First-principles data

Fe(OH)Cl (space group Pc) was studied in r2SCAN+rVV10, where its largest atomic moment equals 3.37 μB, its magnetisation equals 0.00 T and its lead of parallel spins over the best other order equals -2 meV per magnetic atom.
Li4IrO5 (space group #87) was studied in PBE, where its largest atomic moment equals 0.81 μB, its magnetisation equals 0.00 T and its lead of parallel spins over the best other order equals -72 meV per magnetic atom.
PuScNi3Ga (space group P-3m1) was studied in PBE, where its largest atomic moment equals 4.77 μB, its magnetisation equals 0.00 T, its size of the spin polarisation at Fermi level equals 0.0 % and its lead of parallel spins over the best other order equals -32 meV per magnetic atom.
Within r2SCAN+rVV10, RbMnN (space group #129) is found to have a largest atomic moment of 3.16 μB, a magnetisation of 0.00 T, a size of the spin polarisation at Fermi level of 0.0 % and a lead of parallel spins over the best other order of -312 meV per magnetic atom.
Rb2NaMnBr6 (space group I4/m) was studied in r2SCAN+U, where its largest atomic moment equals 4.02 μB, its magnetisation equals 0.15 T and its lead of parallel spins over the best other order equals 8 meV per magnetic atom.
UPdSb (space group P63mc) was studied in r2SCAN (remark: the magnetic order is undecided), where its largest atomic moment equals 2.62 μB, its magnetisation equals 0.50 T, its size of the spin polarisation at Fermi level equals 100 % and its lead of parallel spins over the best other order equals 1 meV per magnetic atom.
MnRhP (space group #62) was studied in r2SCAN, where its largest atomic moment equals 3.56 μB, its magnetisation equals 0.97 T and its size of the spin polarisation at Fermi level equals 20 %. Measurements on MnRhP (P-62m) find a saturation moment per atom of 1.067 μB (single crystal, 2 K, SQUID magnetometry).
Hf6CoIn (space group P4mm) was studied in r2SCAN, where its largest atomic moment equals 1.43 μB, its magnetisation equals 0.06 T, its size of the spin polarisation at Fermi level equals 5 % and its lead of parallel spins over the best other order equals 1 meV per magnetic atom.
Within r2SCAN+rVV10, CsMn2PO (space group #63) is found to have a largest atomic moment of 3.64 μB, a magnetisation of 0.00 T and a lead of parallel spins over the best other order of -456 meV per magnetic atom.
Within r2SCAN, MnPdGe (space group #46) is found to have a largest atomic moment of 3.95 μB, a magnetisation of 0.95 T and a size of the spin polarisation at Fermi level of 14 %. Experimentally, MnPdGe (P-62m) has a net moment of 1.17 μB/atom (at 6 K).
GaCr(BO3)2 (space group #148) was studied in r2SCAN+U, where its largest atomic moment equals 2.48 μB, its magnetisation equals 0.41 T and its lead of parallel spins over the best other order equals 1 meV per magnetic atom.
Within r2SCAN+U, La2NiAlO6 (space group #12) is found to have a largest atomic moment of 1.03 μB, a magnetisation of 0.10 T and a lead of parallel spins over the best other order of 2 meV per magnetic atom.
Within r2SCAN, CoHfF6 (space group #225) is found to have a largest atomic moment of 2.64 μB, a magnetisation of 0.00 T and a lead of parallel spins over the best other order of -2 meV per magnetic atom.
NaMn2ScO6 (space group #11) was studied in r2SCAN, where its largest atomic moment equals 2.45 μB, its magnetisation equals 0.00 T and its lead of parallel spins over the best other order equals -5.5 meV per magnetic atom.
Mn7Sb2S10 (space group #5) was studied in r2SCAN+rVV10, where its largest atomic moment equals 4.10 μB, its magnetisation equals 0.00 T and its lead of parallel spins over the best other order equals -193 meV per magnetic atom.
MgFe(CO3)2 (space group R-3) was studied in r2SCAN+U, where its largest atomic moment equals 3.51 μB, its magnetisation equals 0.49 T and its lead of parallel spins over the best other order equals 0.0 meV per magnetic atom.
Within r2SCAN+U, CsNiVF6 (space group #74) is found to have a largest atomic moment of 1.75 μB, a magnetisation of 0.00 T and a lead of parallel spins over the best other order of -8 meV per magnetic atom.
Within r2SCAN, Eu2GaSi3 (space group #164) is found to have a largest atomic moment of 6.76 μB, a magnetisation of 0.00 T, a size of the spin polarisation at Fermi level of 1 % and a lead of parallel spins over the best other order of -23 meV per magnetic atom.
Within r2SCAN, La12Co6In (space group #204) (remark: the magnetic order is undecided) is found to have a largest atomic moment of 0.98 μB, a magnetisation of 0.01 T, a size of the spin polarisation at Fermi level of 6 % and a lead of parallel spins over the best other order of -17 meV per magnetic atom.
FePd3H4 (space group #221) was studied in r2SCAN (remark: the magnetic order is undecided), where its largest atomic moment equals 2.85 μB.
Within r2SCAN+rVV10, Ni2PdF6 (space group #162) is found to have a largest atomic moment of 1.67 μB, a magnetisation of 0.22 T and a lead of parallel spins over the best other order of -57 meV per magnetic atom.
Within PBE, SmMn2SiC (space group #63) (remark: 4f moments left out) is found to have a largest atomic moment of 1.23 μB, a magnetisation of 0.45 T, a size of the spin polarisation at Fermi level of 2 % and a lead of parallel spins over the best other order of 14 meV per magnetic atom.
Within r2SCAN+U, Rb3Mn2Pd2F12 (space group #25) is found to have a largest atomic moment of 4.17 μB, a magnetisation of 0.00 T and a lead of parallel spins over the best other order of -103.4 meV per magnetic atom.
Within r2SCAN+U, FeO (space group I41/acd) is found to have a largest atomic moment of 3.38 μB, a magnetisation of 0.00 T and a lead of parallel spins over the best other order of -74 meV per magnetic atom. Experimentally, FeO (Fm-3m) has an ordered moment of 4.03 μB (for Fe, for the composition Fe₀.₉₉O, at 8 K, by neutron diffraction, on a powder).
Ag2TcI6 (space group #148) was studied in HSE06+D3, where its largest atomic moment equals 2.37 μB and its magnetisation equals 0.00 T.
Eu2Os3B5 (space group C2) was studied in PBE, where its largest atomic moment equals 6.54 μB, its magnetisation equals 0.00 T, its size of the spin polarisation at Fermi level equals 0.0 % and its lead of parallel spins over the best other order equals -1 meV per magnetic atom.
Within r2SCAN+U, LiNi2O4 (space group #74) is found to have a largest atomic moment of 0.95 μB, a magnetisation of 0.18 T and a lead of parallel spins over the best other order of 3 meV per magnetic atom.
Within r2SCAN, ordered ZrMnIn0.5Ga0.5 (space group #63) is found to have a largest atomic moment of 3.57 μB, a magnetisation of 0.00 T, a size of the spin polarisation at Fermi level of 0.0 % and a lead of parallel spins over the best other order of -35 meV per magnetic atom.
Within r2SCAN, NaEu3N (space group #194) is found to have a largest atomic moment of 6.71 μB, a magnetisation of 0.00 T, a size of the spin polarisation at Fermi level of 0.0 % and a lead of parallel spins over the best other order of -12 meV per magnetic atom.
Ti3F11 (space group #5) was studied in r2SCAN+U, where its largest atomic moment equals 0.70 μB, its magnetisation equals 0.05 T and its lead of parallel spins over the best other order equals 0.0 meV per magnetic atom.
LiNpN2 (space group I41/amd) was studied in r2SCAN, where its largest atomic moment equals 1.97 μB, its magnetisation equals 0.45 T, its size of the spin polarisation at Fermi level equals 100 % and its lead of parallel spins over the best other order equals 36 meV per magnetic atom.
Within PBE+U, AgNiF3 (space group #221) is found to have a largest atomic moment of 1.75 μB, a magnetisation of 0.00 T and a lead of parallel spins over the best other order of -54 meV per magnetic atom.